At the LDA level, B2NP (R3m) (+1% biaxial strain in the (0001) plane) shows a computed electronic band gap of 0.26 eV.

According to PBEsol, KLiBi$_2$O$_6$ (R32) has an E$_f$ of -1.09 eV per atom.

At the PBE level, TiSiO4 (R-3m) shows an E$_f$ of -2.86 eV per atom.

According to r2SCAN, TaNbP$_2$ (P3m1) has a density of states at the Fermi level of 0.481 states/eV per atom and a Fermi-surface average of v$_F$ of 1.970 10⁵ m/s.

At the LDA level, NaBa3BiO6 (R-3c) (-1% uniaxial strain along [1-100]) shows a computed E$_g$ (direct) of 2.236 eV.

At the PBEsol level, Cd$_2$Zn$_2$S$_3$Se (P3m1) shows an electron band mass of 0.12 mₑ.

According to PBEsol, In$_2$PAs (R3m) has a volume per atom of 26.8 Å^3/atom.

According to PBE, Li$_2$TaNbS$_6$ (R3) has a hole effective mass m$_h$* harmonically averaged over directions of 0.738 mₑ.

At the PBEsol level, Mn$_2$CuZn (P4/mmm) shows an electronic DOS in a window of about ±0.4 eV centered on the Fermi energy of 0.631 states/eV per atom and a max. atomic spin moment m$_s$ of 3.216 μB.

According to LDA, a 2D slab of TaMoSe$_3$Te (remark: doubtful) has a work function φ of 5.64 eV.

At the PET-OMat-S (machine-learned potential) level, a 2D slab of gallium monotelluride (GaTe) shows an E$_f$ of -0.37 eV per atom.

According to PBEsol, InAlGa₂O₆ (Cm, #8) (+3.6% strain along [100], no Poisson relaxation) has a ΔE vs. the undeformed cell of 8.047 meV atom⁻¹ and a uniaxial stress (tension positive) of 6.514 GPa.

According to r2SCAN, W2Mo5N7 (P-6m2) has an electronic DOS in a window of about ±0.4 eV centered on the Fermi energy of 0.547 states/eV per atom.

At the rev-vdW-DF2 level, CrTaTe4 (P2/m) (+2% uniaxial strain along [010], other dimensions held) shows an electronic DOS in a window of about ±0.2 eV centered on the Fermi energy of 0.428 states/eV per atom, a degree of spin polarisation around E$_F$ of -1.83 %, a max. atomic spin moment m$_s$ of 2.706 μB, a ΔE vs. the undeformed cell of 2.560 meV atom⁻¹ and a uniaxial stress (tension positive) of 1.569 GPa.

At the MACE-MPA-0 (machine-learned potential) level, W3MoO12 (Pmm2) (+0.75% biaxial strain in the (100) plane) shows a volume per atom of 14.6 Å^3/atom.

According to PBEsol, GaAlO$_3$ (R3c) (biaxially strained by -1.5% in the (10$\bar{1}$0) plane) has a computed E$_g$ (direct) of 4.133 eV. As measured, GaAlO3 (alloy, R-3c) has a band gap of 6.45 eV (film, XPS energy-loss onset).

According to PBE, AuCuSn$_2$ (P$\bar{3}$m1) (biaxially strained by -1.6% in the (0001) plane) has an a of 4.241 Å, a lattice parameter c of 5.400 Å, a D$_{calc}$ of 9.831 g/cm^3, a mean NN distance of 2.719 Å, a shortest Cu–neighbor distance in the first coordination shell of 2.700 Å and a d$_{max}$ from Cu to its first coordination shell of 2.737 Å. Experiment gives unstrained AuCuSn2 (P-3m1) a = 4.26, c = 5.269 Å (single crystal, X-ray diffraction).

According to WC, MgCdZn$_2$O$_4$ (Pm) has a hole effective mass m$_h$* harmonically averaged over directions of 0.533 mₑ.

At the rev-vdW-DF2 level, elemental silicon-II shows a lowest Γ-point phonon frequency excluding acoustic modes (imaginary reported as negative) of 142.6 cm^-1.

According to r2SCAN, hexagonal close-packed titanium (+1% uniaxial deformation along [1$\bar{1}$00]) (remark: doubtful) has a Fermi-surface average of v$_F$ of 2.945 10⁵ m/s.

At the r2SCAN+rVV10 level, TlBiMo2O6 (Pmm2) (-1.5% biaxial strain in the (100) plane) shows an a of 4.196 Å, a unit-cell edge length b of 7.930 Å, a lattice parameter c of 3.850 Å, a D$_{calc}$ of 9.090 g/cm^3, a mean NN distance of 2.088 Å and a shortest O–neighbor distance in the first coordination shell of 1.900 Å.

According to PBEsol, Nb$_2$WCrN$_4$ (Amm2) has a total magnetic moment per atom of 0.17 μB per atom.

According to PBEsol, NiVTe$_4$ (P2$_1$/m) (-1.2% uniaxial deformation along [010]) has an a of 6.159 Å, a unit-cell edge length b of 3.540 Å, a lattice parameter c of 13.09 Å, a D$_{calc}$ of 7.235 g/cm^3, a mean NN distance of 2.565 Å and a shortest Te–neighbor distance in the first coordination shell of 2.537 Å.

At the PBE level, B2 TaRu (Pm$\bar{3}$m) (remark: doubtful) shows a Fermi-surface average of v$_F$ of 3.018 10⁵ m/s.

At the PBE+D3(BJ) level, Sn$_5$SbAs$_6$ (Cm) shows an electronic DOS in a window of about ±0.4 eV centered on the Fermi energy of 0.389 states/eV per atom.

According to rVV10, TaSiC$_2$ (R3m) (-2.4% uniaxial deformation along [1$\bar{1}$00]) has an electronic DOS in a window of about ±0.2 eV centered on the Fermi energy of 0.398 states/eV per atom and a Fermi-surface average of v$_F$ of 3.565 10⁵ m/s.

At the PBEsol level, low cristobalite (silicon(IV) oxide) (biaxially strained by +0.75% in the (001) plane) shows a ΔE vs. the undeformed cell of -0.039 meV atom⁻¹ and a mean in-plane stress (negative in compression) of 0.393 GPa.

According to PBEsol, Ir2Pd (I4/mmm) (+0.8% biaxial strain in the (001) plane) (remark: without LO-TO splitting) has a highest Γ-point phonon frequency of 195 cm^-1.

According to PBE+D3(BJ), HfWS3Se (P3m1) (on the lattice of ReWS3Se) has a density of states at the Fermi level of 0.214 states/eV per atom.

According to RPBE, Sb$_2$Sn$_2$O$_7$ (Fd$\bar{3}$m) has a hole effective mass m$_h$* harmonically averaged over directions of 2.724 mₑ.

At the rev-vdW-DF2 level, WMoS$_2$Se$_2$ (P$\bar{6}$m2) shows a lowest Γ-point phonon frequency excluding acoustic modes (imaginary reported as negative) of 19.32 cm^-1.

According to PBE, Zn$_5$S$_3$Se$_2$ (R3m) (at p = 2 GPa) has a computed electronic band gap of 1.70 eV.